DFT results

At the revPBE level, monoclinic GaAlO3 shows a computed band gap of 3.24 eV. When GaAlO3 (alloy, R-3c) is measured, the band gap is 6.45 eV (film, XPS energy-loss onset).

According to HSE03, Sc2TiSiO7 (space group Cm) has a computed band gap of 5.62 eV.

According to HSE, a sheet of HfSSe has a computed band gap of 1.46 eV.

According to DFT-LDA, AuAsP2Se7 (space group C2, no. 5) has a computed band gap of 0.28 eV.

According to PBE+rVV10L, Sc2PtCdZn2 (space group Amm2) has a computed band gap of 0.00 eV.

According to WC, the (110) surface of Ni-Zn-Cu compound Ni2ZnCu (space group Fm-3m, no. 225) (d_slab = 4.0 Å) has a computed band gap of 0.00 eV.

According to HSE06@PBE, the (110) surface of zinc-blende SiGe (space group F-43m) (7.9 Å film, hydrogen-capped) has a computed band gap of 1.87 eV. In the lab, Si0.5Ge0.5 (alloy, amorphous) shows an optical gap of 1.45 eV (film, hydrogenated a-Si,Ge:H, about 50 at.% Ge, glow discharge, Tauc plot).

According to GGA-PBEsol, the (11-20) surface of magnesium silicon arsenide (MgSiAs2) (space group P3m1, no. 156) (d_slab = 4.0 Å) has a computed band gap of 1.32 eV. Experimentally, bulk MgSiAs2 (I-42d) has an optical gap of 1.83 eV (at an unstated temperature).

At the GLLB-SC level, the indium aluminum arsenide In2AlAs3 (space group I-4m2, no. 119) shows a computed band gap of 0.91 eV.

According to HSE06@PBE, SnMg4GeSi2N8 (space group P1, no. 1) has a computed band gap of 4.05 eV.

At the PBE0@PBE level, alpha-gallium telluride shows a computed band gap of 1.88 eV. Experimentally, GaTe (C2/m) has a band gap of 1.66 eV (layered, 300 K).

At the BLYP level, Ti2SiGe3 (space group P2/c) shows a computed band gap of 0.00 eV.

At the r2SCAN+rVV10 level, a sheet of hafnium tin sulfide HfSnS4 (space group P2/m, no. 10) (2-layer-thick film) shows a computed band gap of 0.62 eV.

At the GGA-PBEsol level, a Mg2HgSeTe2(100) slab (space group Imm2, no. 44) (d_slab = 4.5 Å) shows a computed band gap of 1.85 eV.

According to GGA-PBE, a CuPt-type GaInAs2(11-20) slab (d_slab = 10.4 Å) has a computed band gap of 0.79 eV. In the lab, Ga0.5In0.5As (alloy) shows a band gap of 0.8 eV (polycrystal, 100 K, direct, n = 5e16 to 2.5e18 cm-3, photoconductivity).

At the GGA-PBE level, the niobium tungsten chromium nitride Nb2WCrN2 (space group P4mm, no. 99) shows a computed band gap of 0.00 eV.